Simulation summary

revPBE+D3(BJ) predicts that a neutral Pb-on-Sn antisite (Pb_Sn) in PbSnO₃ (space group R3c) (30-site supercell, all Δμ = 0 relative to the elemental phases) (remark: doubtful: it includes the strain energy of another functional's geometry) has an E_f of 2.90 eV. PET-OMat-S (machine-learned potential) predicts that CaAl2Si2-type BaCd2As2 (space group P-3m1) has a volume of 28.5 Å3/atom. r2SCAN+D3(BJ) gives a Bi-for-Sn substitution (Bi_Sn) in ZrSnSe₄ (space group P3̄m1) (1 in every 4 substituted) (remark: doubtful: the moment doesn't fit the electron count, so bands are partly filled on this k-mesh) a total magnetic moment per cell of 0.557 μB and a largest atomic spin magnetic moment of 0.047 μB. PBE gives MnP-type NiSi (space group Pnma) a volume of 12.2 Å3/atom. When NiSi (Pnma) is measured, the volume is 12.10 Å³/atom (diffraction). HSE06@PBE predicts that a sheet of ε-GaTe (space group P-6m2) (1 layer) has a conduction band minimum below the vacuum level of 3.57 eV. MACE-MPA-0 (machine-learned potential) gives the (010) surface of CoB (space group Pnma) (7.6 Å film) a surface energy per unit area of 2.59 J/m². PBEsol predicts that a (001)-oriented surface of TiTa₂N₃ (space group I4/mmm) (6.5 Å thick layer) has a ⟨d_NN⟩ of 2.087 Å, a slab thickness between the outermost nuclei of 4.540 Å and a separation of the closest pair of atoms of 1.996 Å. PBEsol predicts that a (010)-oriented surface of ordered CuIn₀.₅Al₀.₅O₂ (space group C2/m) (4.6 Å thick layer) has an E_vac − E_VBM of 4.71 eV. PET-OMAD-S (machine-learned potential) predicts that a neutral H interstitial in AgTaO3 (space group R-3c) (30-atom cell, from the pure elements) has an E_f of 0.29 eV. PBEsol gives a neutral O vacancy (site 1 of 4) in Sn3GeO8 (space group Pmmm) (24-atom cell) an average displacement of first-nearest-neighbor atoms away from the defect site of -0.048 Å and a largest host-atom relaxation distance of 0.142 Å. r2SCAN predicts that a (112̄0)-oriented surface of CuPt-ordered InAs₀.₅Sb₀.₅ (space group R3m) (6.7 Å thick layer) has an E_vac − E_VBM of 4.92 eV. PBE predicts that a (010)-oriented surface of MnP-type PdSi (3.5 Å thick layer) has a density of states within about 0.2 eV of the Fermi energy of 0.504 states/eV per atom. r2SCAN gives ordered Sc₀.₈Al₀.₁In₀.₁N (space group P1̄) (remark: doubtful: it includes the strain energy of another functional's geometry) a mixing enthalpy with respect to C2/m Sc₄InN₅ and C2/m Sc₄AlN₅ of 7.265 meV per atom. PBE gives a (100)-oriented surface of TiCuAl₄ (space group P4/nmm) (6.0 Å thick layer) an E_vac − E_F of 4.28 eV. LDA predicts that an isolated sheet of LaYGeI₂ (space group R3m) (3-layer slab) has a computed E_g of 0.00 eV. LDA gives ordered Si₁.₅Ge₁.₅N₄ (space group R3̄m) a m_e* of 0.32 m₀.